Calculations on CsAu₂P (I4₁/amd) with MACE-MPA-0 (machine-learned potential) yield a lowest optical phonon frequency at Γ (imaginary shown as negative) of -28.45 cm⁻¹.

Calculations on Li₁₄Mn₂O₉ (P3̄) (+1% biaxial strain parallel to (0001)) with r2SCAN yield a maximum atom-resolved spin moment of 3.983 Bohr magnetons, a strain energy per atom of 0.845 meV per atom and a mean biaxial stress (tension positive) of 1.438 GPa.

With PBEsol, we obtain for SnCd4SeTe4 (I4/mmm) an average DOS within approximately ±0.2 eV of the Fermi level of 0.273 states/eV per atom.

With HSE06, we obtain for Chevrel-phase Mo₆AgSe₈ a heat of formation of -0.54 eV/atom.

Calculations on SnGe₅Si₂ (Pmm2) with GFN1-xTB (tight binding) yield a volume of 24.6 A^3/atom.

As measured, SnSSe (alloy, P-3m1) has a band gap of 1.59 eV (nanostructure, diffuse reflectance). Calculations on SnSSe (Pccm) with TASK yield a computed Eg of 2.36 eV.

Calculations on FeZn₁₃ (C2/m) (-1.2% biaxial strain parallel to (001)) with r2SCAN (remark: doubtful) yield a strain energy per atom of 2.434 meV per atom.

When Bi3Se4 (R-3m) at ambient pressure is measured, the volume is 29.67 Å³/atom (diffraction). With r²SCAN+D3(BJ), we obtain for Bi3Se4 (R-3m) (at 1 GPa) a volume of 28.3 A^3/atom.